Simulation summary

chalcopyrite AgGaSe$_{2}$ (I-42d, No. 122) was studied in GAM, where its V/N equals 27.5 A^3/atom. Measurements on it find a volume of 24.42 Å³/atom (diffraction).